C6H4Au2Cl6N2S2 (C2/c): theory against experiment

Volume
- lab: 18.07 Å³/atom (100 K, diffraction)
- calculated, r2SCAN+rVV10: 17.77 Å³/atom